PBEsol run on PtPdGe (space group P4/nmm) finished: near-Fermi-level density of states (DOS, window half-width ≈ 0.4 eV) = 0.183 states/eV per atom
PET-MAD-S 1.6+D3(BJ) (machine-learned potential) run on HfRb2F4Br2 (space group C2/m) finished: Debye temperature derived from elastic moduli = 156.2 K
HSE06 run on HfW2N (space group P4/nmm) finished: near-Fermi-level density of states (DOS, window half-width ≈ 0.4 eV) = 0.377 states/eV per atom
r²SCAN run on intermetallic HfZr3Ti3In (space group P-6m2), 1 + 1 superlattice finished: average volume per atom = 20.7 Å³/atom
HSE06 run on ytterbium nickel platinum arsenide YbNiPtAs2 (space group Cmme), 1 + 1 superlattice (remark: doubtful: it includes the strain energy of another functional's geometry) finished: formation energy = -0.73 eV atom⁻¹
PBEsol run on intermetallic Sc2CoNiZn2 (space group Pmma), 1 + 1 superlattice finished: near-Fermi-level density of states (DOS, window half-width ≈ 0.4 eV) = 0.850 states/eV per atom
v2-sregTM run on HfFeIrAl (space group F-43m) finished: orientationally averaged effective hole mass (harmonic average) = 0.251 m_e
PET-OMat-S (machine-learned potential) run on cadmium mercury ruthenium phosphide CdHgRu4P2 (space group Amm2), 1 + 1 superlattice finished: average volume per atom = 15.7 Å³/atom
rVV10 run on BSe, ultrathin sheet, two layers, turned 180°, Se over a hollow (remark: doubtful: the cell may not be fully relaxed) finished: VBM depth below vacuum = 5.50 eV
r²SCAN run on lutetium scandium copper silicide LuScCu2Si2 (space group P-3m1), 1 + 1 superlattice finished: near-Fermi-level density of states (DOS, window half-width ≈ 0.4 eV) = 0.376 states/eV per atom
rev-vdW-DF2 run on 3R-NbSe2 (space group R3m) finished: incompressibility = 44 GPa; vs lab value: NbSe2 (P63/mmc): bulk modulus 41 GPa
PBEsol run on GaInZnCu4Mn (space group P4mm), 2 + 2 superlattice finished: near-Fermi-level density of states (DOS, window half-width ≈ 0.4 eV) = 0.364 states/eV per atom, spin polarization near E_F = -20.28 %, highest spin magnetic moment among all atomic sites = 3.454 μ_B
PBEsol+DMFT run on CoPdMn2 (space group R-3m) finished: max. long-lived d moment (PM state) = 3.491 μ_B, maximum instantaneous local moment of a d shell = 3.658 μ_B
r²SCAN run on intermetallic RhSn2 (space group Cmce) finished: average volume per atom = 20.6 Å³/atom; vs lab value: RhSn2 (I4/mcm): volume 19.37 Å³/atom (diffraction)
v2-sregTM run on intermetallic Ti4ZnRh (space group P4/mmm), 1 + 1 superlattice finished: near-Fermi-level density of states (DOS, window half-width ≈ 0.4 eV) = 0.698 states/eV per atom
HSE06 run on PdAl2 (space group Fm-3m) finished: theoretical band-gap energy = 0.00 eV